Simulation summary

Task: estimate the GGA-PBEsol result for rhombohedral SrIrZn2 (No. 160).
Answer: elastic constant C13 22.38 GPa, elastic constant C33 95.06 GPa, elastic constant C44 14.16 GPa, direction-averaged ω_p 4.006 eV, ω_p (basal plane) 4.522 eV and intraband plasma frequency ω_p (E ∥ c) 2.691 eV

Task: estimate the GGA-PBEsol result for tetragonal V5Mo2 (No. 139) (external pressure of 10 GPa).
Answer: D(E) averaged from about 0.2 eV below to about 0.2 eV above E_F 1.102 states/eV per atom

Q: What does HSEsol give for trigonal NiPtSb2 (No. 164)?
A: The calculated band-gap energy is 0.00 eV.

Q: What does GGA-PBEsol give for rhombohedral ordered Mg0.5Hg0.5Se (No. 160) (remark: doubtful)?
A: The Tr(κ_L)/3 at 300 K is 2.305 W m-1 K-1, the c-axis phonon thermal conductivity κ_ph at T = 300 K is 1.541 W m-1 K-1 and the direction-averaged lattice contribution to the thermal conductivity at 300 K with every element isotopically pure is 2.334 W m-1 K-1.

Q: What does WC give for Y2SbSe (R-3m)?
A: The D(E) averaged from about 0.2 eV below to about 0.2 eV above E_F is 0.386 states/eV per atom and the average Fermi velocity is 6.282 10⁵ m/s.

Task: estimate the PET-OMAD-S (machine-learned potential) result for cubic Sc3GaO (No. 221).
Answer: Voigt–Reuss–Hill shear modulus 63.60 GPa, polycrystalline Young's modulus (Hill) 159.2 GPa, elastic constant C11 201.8 GPa, elastic constant C12 59.12 GPa, elastic constant C44 58.92 GPa and Poisson's ratio ν_H in the Hill approximation 0.251

Q: What does r2SCAN+SOC give for rhombohedral InGa5AlAs7 (No. 160)?
A: The volume is 23.6 Å³ per atom.

Q: What does GGA-PBEsol give for monoclinic Li2RbPSeS3 (No. 8)?
A: The electron effective mass m* is 0.61 m0.

Q: What does LDA give for orthorhombic CaYAu2Ga4 (No. 38)?
A: The D(E) averaged from about 0.2 eV below to about 0.2 eV above E_F is 0.253 states/eV per atom.

Q: What does r²SCAN give for orthorhombic lead(IV) oxide (No. 58) (external pressure of 3 GPa) (remark: without LO-TO splitting)?
A: The highest optical phonon frequency at Γ is 659 1/cm.
In experiments on PbO2 (P42/mnm) at ambient pressure, the highest zone-centre phonon is 653 cm⁻¹ (Raman).

Q: What does r2SCAN-L give for monoclinic ordered Ga0.25Al0.75P0.75Sb0.25 (No. 8)?
A: The direction-averaged hole mass m_h (harmonic mean) is 0.350 m0.

Task: estimate the r²SCAN result for rhombohedral NaAl2BiO6 (No. 146) (remark: without LO-TO splitting).
Answer: highest optical phonon frequency at Γ 741 1/cm

Task: estimate the vdW-DF3-opt2 result for Ga2Al2P3Sb (Cmm2).
Answer: volume 22.6 Å³ per atom

Task: estimate the r²SCAN result for tetragonal InGaAlBAs4 (No. 82).
Answer: crystal density 5.054 g/cm³, mean nearest-neighbour (NN) spacing 2.274 Å, cell parameter a 5.568 Å, lattice constant c 11.07 Å and As-site bond distance averaged over the first neighbor shell 2.130 Å

Task: estimate the GGA-PBEsol result for Be2Zn3Se3TeS (Cm).
Answer: volume 20.4 Å³ per atom

Q: What does PET-OMat-S (machine-learned potential) give for tetragonal AuPt2Sn (No. 123)?
A: The enthalpy of formation is -0.22 eV atom⁻¹.

Task: estimate the PET-OMAD-S (machine-learned potential) result for orthorhombic CaGe (No. 63) (remark: without LO-TO splitting).
Answer: highest optical phonon frequency at Γ 218 1/cm

Task: estimate the r²SCAN result for orthorhombic scandium(III) selenide (No. 62) (+4.5% isotropic strain within the (001) plane).
Answer: volume 22.3 Å³ per atom

Q: What does PET-OMat-S (machine-learned potential) give for tetragonal Zr4AuZn3 (No. 123)?
A: The wavenumber of the lowest-lying optical phonon at the Brillouin zone centre (negative if imaginary) is 53.47 1/cm.

Task: estimate the GGA-PBEsol result for rhombohedral Na2Li2SrP2 (No. 166).
Answer: electron effective mass m* 0.39 m0

Q: What does MACE-MPA-0 (machine-learned potential) give for hexagonal ZrCu2Ge (No. 194)?
A: The volume is 15.4 Å³ per atom.

Task: estimate the HISS+SOC result for Zr2AlC MAX phase.
Answer: calculated band-gap energy 0.00 eV

Q: What does r²SCAN give for orthorhombic Cd4SnTe5 (No. 44)?
A: The calculated E_g^dir is 1.536 eV.

Q: What does HSE give for Ga3AlSb2As2 (Amm2)?
A: The calculated band-gap energy is 0.77 eV.

Task: estimate the evGW0@r2SCAN result for orthorhombic ScZnRhO4 (No. 74) (+0.75% isotropic strain within the (100) plane).
Answer: calculated E_g^dir 2.430 eV

Task: estimate the GGA-PBEsol result for orthorhombic sodium carbide (No. 71).
Answer: enthalpy of formation 0.29 eV atom⁻¹
Measurements on Na2C2 (I41/acd) find a formation enthalpy of 17.16 kJ/mol (298 K).

Q: What does r²SCAN give for MgCN2 (R-3m) (-3% uniaxial strain along [11-20], other dimensions held)?
A: The calculated band-gap energy is 4.05 eV.

Task: estimate the LDA result for tetragonal SrPdCuGe2 (No. 119) (external pressure of 4 GPa).
Answer: volume 17.5 Å³ per atom

Task: estimate the PET-MAD-S 1.6 (machine-learned potential) result for rhombohedral Zr2GaC (No. 166).
Answer: enthalpy of formation -0.85 eV atom⁻¹

Task: estimate the r²SCAN result for rhombohedral MgYInSiO6 (No. 146).
Answer: direction-averaged hole mass m_h (harmonic mean) 2.485 m0, ω_max(Γ) of the simulation cell 760.4 1/cm and mixing energy relative to MgY2SiO6 and MgIn2SiO6 in the R-3 structure 12.80 meV/atom

Q: What does HSE06+D3(BJ) give for triclinic AlSeH (No. 1) (in the GaSeH lattice) (remark: doubtful: the differences between the cells may be largely numerical noise or rounding; without LO-TO splitting)?
A: The highest optical phonon frequency at Γ is 4304 1/cm.

Q: What does r²SCAN give for Ca2CuZn6 (P-3m1)?
A: The volume is 17.9 Å³ per atom.